Simulation summary

Cd2SSe in No. 160 by GGA-PBE → lattice constant a 4.275 Å, lattice constant c 20.98 Å, mass density 5.038 g/cm³, mean distance to the closest neighbouring atom 2.591 Å, minimum interatomic distance 2.561 Å
GaAlN2 in R3m, (11-20) surface, 6.3 Å film by GGA-PBE (remark: doubtful: it includes the strain energy of another functional's geometry) → surface energy γ 2.0 J/m^2
rhombohedral MoS2, two-dimensional (2D) nanosheet, layer count 2 by rVV10 (remark: doubtful) → EA 4.5 eV [observed: MoS2 (P63/mmc): electron affinity 4 eV]
TlSrI3 in Cmcm by AM05 → heat of formation -1.6 eV/atom
Hg3Zn2SeTe4 in Cm by Stillinger-Weber (force field) → atomic volume 30 Å³ per atom
wurtzite InP, (10-10) surface plane, thickness t = 10.9 Å by HSE06@PBE → calculated bandgap 1.5 eV [observed: InP (P63mc): band gap 1.42 eV (nanostructure, 300 K, photoluminescence)]
rock-salt PbSe in No. 225, (110) surface plane, thickness t = 6.5 Å by GGA-PBEsol → work function Φ 4.4 eV
CdZn3O4 in No. 156, Zn-site Al (site 1 of 3), 16.7% Al-doped by GGA-PBEsol → calculated energy separation between the highest filled and lowest empty states 0.000 eV
Sc2InAlO6 in No. 146, neutral antisite Al on the In sublattice, pure-element reservoirs, 40-atom supercell by SevenNet-0 (machine-learned potential) → defect formation enthalpy ΔHf -3.2 eV
Ga2TeSe, two-dimensional (2D) nanosheet by GGA-PBEsol → average two-dimensional elastic modulus E2D 63.43 N/m
scheelite-type ZrSiO4, (001) surface plane, thickness t = 5.3 Å by rigid-ion Morse (force field) → surface energy γ 1.7 J/m^2
InAlN2 in Cm, P substituting for N (site 6 of 6), 1 in 18 by r²SCAN → lattice constant a 12.32 Å, lattice parameter b 3.334 Å, lattice constant c 8.051 Å, avg. dopant–NN distance (4 neighbors) 2.339 Å, relative change in volume per atom 3.316 %
Y3TlP4 in Pm-3m, neutral Y vacancy, 32-atom cell by GGA-PBEsol → density of states within about 0.4 eV of the Fermi energy 0.256 states/eV per atom
SnSiO4 in Cmmm by GGA-PBE (remark: doubtful: it includes the strain energy of another functional's geometry) → heat of formation -1.9 eV/atom
Ti3NbCN3 in No. 160, neutral antisite Ti on the Nb sublattice, pure-element reservoirs, 32-atom supercell by r²SCAN (remark: doubtful: it includes the strain energy of another functional's geometry) → defect formation enthalpy ΔHf -1.3 eV
PdNiGe in No. 31, (100) surface plane, thickness t = 3.9 Å by GGA-PBE → work function Φ 4.6 eV
Cd2ZnSeSTe in No. 25, neutral antisite Zn on the Cd sublattice (site 1 of 4), pure-element reservoirs, 24-atom supercell by PET-OMat-S (machine-learned potential) → defect formation enthalpy ΔHf -0.1 eV
rock-salt TiN by LDA → lattice constant a 4.172 Å, mass density 5.662 g/cm³, mean distance to the closest neighbouring atom 2.086 Å, mean bond length at the Ti site for 6-fold coordination 2.086 Å [observed: a = 4.24 Å (fcc, bulk), density 5.43 g/cm³ (theoretical density)]
BaAlSi in No. 187, (11-20) surface plane, thickness t = 10.7 Å by GGA-PBEsol → work function Φ 3.3 eV
LaAsTe in Pnma, (010) surface, 6.2 Å film by GGA-PBEsol → surface energy γ 1.0 J/m^2
MoW2Te6, sheet by HSE (remark: doubtful: it includes the strain energy of another functional's geometry) → mixing energy relative to isostructural MoTe2 and WTe2 sheets -1.282 meV atom⁻¹
Co2Ni2Cu in No. 71, (001) surface plane, thickness t = 18.6 Å by MACE-MPA-0 (machine-learned potential) → surface energy γ 2.7 J/m^2
NbMoS4 in No. 8, two-dimensional (2D) nanosheet, layer number N = 1 by LDA (remark: doubtful: it includes the strain energy of another functional's geometry) → heat of formation -1.1 eV/atom
HfOTe in No. 156, (11-20) surface plane, thickness t = 3.5 Å by GGA-PBEsol → valence band maximum below the vacuum level 5.9 eV
MnVN2 in R-3m by SevenNet-l3i5 (machine-learned potential) → atomic volume 9 Å³ per atom
In4GaP2As3 in No. 44 by GGA-PBE → lattice constant a 4.249 Å, lattice parameter b 4.250 Å, lattice constant c 30.07 Å, mass density 4.990 g/cm³, mean distance to the closest neighbouring atom 2.583 Å, minimum interatomic distance 2.528 Å
Al5P2As3 in No. 119 by HSE → calculated bandgap 2.1 eV
CaSrO4 in No. 97, (100) surface plane, thickness t = 12.1 Å by PBE0@PBE → EA 0.7 eV
Sr3ZrTi2O9 in No. 65 by r²SCAN → heat of formation -3.5 eV/atom
YInN2 in P4/mmm, neutral Y vacancy, 32-atom cell by GGA-PBEsol (remark: doubtful) → density of states within about 0.4 eV of the Fermi energy 0.411 states/eV per atom
Hf2Zr2S3Se5 in P3m1 by MACE-MPA-0+D3(BJ) (machine-learned potential) → elastic stiffness c44 9.29 GPa
CdPbSn2Cl8, sheet by GGA-PBE → heat of formation -1.1 eV/atom